Simulation summary

crystal, symmetry, case, theory, remark, result, experiment
thallium tin lead iodide Tl2SnPbI6, P4/m, -, GGA-PBE, -, D_calc 5.329 g/cm^3; average nearest-neighbour interatomic distance 3.284 angstrom; lattice parameter a 8.586 angstrom; unit-cell edge length c 6.324 angstrom; average of the 8 shortest interatomic distances from the Tl site 4.025 angstrom, -
Al3AsGa3P5, P3m1, -, MACE-MPA-0 (machine-learned potential), -, volume per atom 21.3 Å³/atom, -
molybdenum chromium boride MoCrB8, C2/m, -, GGA-PBE, -, volume per atom 8.0 Å³/atom, -
BCZn, P-6m2, -, r²SCAN, doubtful, ⟨vF⟩ 8.867 10⁵ m/s, -
gamma-N5P3, -, uniaxial strain ∥ [001]: -1.2%, GGA-PBEsol, -, ε(0) 10.4, "N5P3 (amorphous): static permittivity 4.4 (film, 298 K, plasma-deposited, independent of frequency)"
zirconium fluoride ZrF4, Ccce, at 6 GPa, r2SCAN+D3(BJ), -, volume per atom 11.0 Å³/atom, "ZrF4 (P42/m) at ambient pressure: volume 12.04 Å³/atom (293 K, diffraction)"
WMoS4, P-3m1, -, GGA-PBE, -, calculated direct band gap 1.482 eV, "WMoS4 (alloy, P63/mmc): smallest direct gap 1.92 eV (80 K, reflectance)"
tantalum oxide Ta2O5, Cmmm, "biaxial ε∥ = +1%, (100) plane", GGA-PBEsol, -, volume per atom 14.0 Å³/atom, unstrained Ta2O5 (Pmmm): volume 12.73 Å³/atom (diffraction)
PdCo3 intermetallic, Fm-3m, -, GGA-PBEsol, doubtful, spin polarisation in the vicinity of the Fermi level -75.56 %, -
PtPdSi, P3m1, -, MACE-MPA-0 (machine-learned potential), -, polycrystalline shear modulus in the Voigt-Reuss-Hill approximation 56.48 GPa; VRH-averaged elastic modulus E 151.8 GPa; elastic constant C11 257.8 GPa; elastic constant C12 149.4 GPa; elastic constant C13 134.1 GPa; elastic constant C33 165.5 GPa, -
C3Si2Sn, P3m1, "biaxial ε∥ = -2%, (0001) plane", PBEsol0, -, calculated energy gap 1.53 eV, -
L12 Fe3Ni, -, lattice parameters set to Fe3Ga values, PW91, -, calculated energy gap 0.00 eV, -